{"compound": "PdZn₄ intermetallic", "space_group": "Immm", "system": "in the unit cell of PdCu₄", "method": "DFT-PBEsol", "computed band gap [eV]": 0.00}
{"compound": "SiSSe", "space_group": "Ima2", "method": "HSE06+D3", "computed band gap [eV]": 3.49}
{"compound": "lanthanum titanium oxide La₄Ti₃O₁₂", "space_group": "R-3", "system": "-3% biaxial strain in (11-20), no Poisson relaxation", "experiment": "unstrained La4Ti3O12 (R-3): band gap = 3.95 eV (powder, diffuse reflectance onset)", "method": "DFT-HSE06", "computed band gap [eV]": 4.38}
{"compound": "barium zinc copper phosphide BaZnCu₂P₂", "space_group": "P-3m1", "method": "DFT-HSE06", "remark": "doubtful", "computed band gap [eV]": 0.24}